At the r2SCAN+rVV10 level, S₂SeSnTeV (Cm, No. 8) shows an atomic volume of 23.8 Å³/atom. At the DFT-r2SCAN level, CuSb₃Sn₂ (Cm, No. 8) (+1% equibiaxial strain in (001)) shows an atomic volume of 32.0 Å³/atom. At the DFT (LDA) level, Mo₂NbSe₂Te₄ (P3m1, No. 156) shows an atomic volume of 23.3 Å³/atom. At the DFT-r2SCAN level, Mg₂O₇SrTi₂ (Cm, No. 8) shows an atomic volume of 11.1 Å³/atom. At the DFT-HSE06 level, CRuY₂Zn (P4/mmm, No. 123) shows an atomic volume of 18.9 Å³/atom. According to PET-OMat-S (machine-learned potential), Mo₄Ti₃ (I4/mmm, No. 139) (at 10 gigapascals) has an atomic volume of 15.2 Å³/atom. According to PET-OMAD-S (machine-learned potential), AgAu₈ (I4/mmm, No. 139) has an atomic volume of 16.9 Å³/atom. At the DFT-PBEsol level, Ag₃AsO₃ (R3c, No. 161) shows an atomic volume of 13.8 Å³/atom. According to MACE-MPA-0 (machine-learned potential), Ag₃Al₆CoNi₂ (Pm, No. 6) has an atomic volume of 14.1 Å³/atom. According to DFT-HSE06, B₂Ni₄PdPt (Amm2, No. 38) (+0.8% equibiaxial strain in (001)) (remark: doubtful: it relaxed to a cell whose proportions differ from the given one's by over 8%) has an atomic volume of 10.4 Å³/atom. According to DFT-r2SCAN, CdCoSc₃ (P6₃/mmc, No. 194) has an atomic volume of 21.0 Å³/atom. According to DFT-r2SCAN, Cd₅MgS₅Se (P3m1, No. 156) has an atomic volume of 25.6 Å³/atom. According to DFT-PBEsol, BiCaNSr₂ (P4/mmm, No. 123) has an atomic volume of 26.2 Å³/atom. According to SevenNet-l3i5 (machine-learned potential), Ag2SnBi (P3m1) has an atomic volume of 24.9 Å³/atom. According to SevenNet-0 (machine-learned potential), Li2MgBr4 (Cmmm) (+0.8% uniaxial strain along [010]) has an atomic volume of 24.4 Å³/atom. According to DFT-r2SCAN, Ir₂P₂Sr (I4/mmm, No. 139) has an atomic volume of 18.7 Å³/atom. At the DFT-HSE06 level, GaNaS₂ (I-42d, No. 122) shows an atomic volume of 23.0 Å³/atom. According to SCAN, MoN₃TiV (P3m1, No. 156) has an atomic volume of 9.3 Å³/atom. According to DFT-HSE06, Al₆AsIn₂PSb₆ (Cm, No. 8) has an atomic volume of 28.6 Å³/atom. At the PET-OMat-S (machine-learned potential) level, VCr5 (Cmmm) shows an atomic volume of 11.8 Å³/atom. According to optB88-vdW, CuSiY (P4/nmm, No. 129) (at 1.5 gigapascals) has an atomic volume of 18.2 Å³/atom. Experiment gives CuSiY (P63/mmc) at ambient pressure a volume of 18.49 Å³/atom (diffraction). According to DFT-PBEsol, Ag₃Co₄ (I4/mmm, No. 139) has an atomic volume of 13.2 Å³/atom. According to PET-OMAD-S (machine-learned potential), PbGeSe2 (R-3m) has an atomic volume of 24.8 Å³/atom. According to DFT-r2SCAN, Co₃Ge₃MoSi (P1, No. 1) has an atomic volume of 12.8 Å³/atom.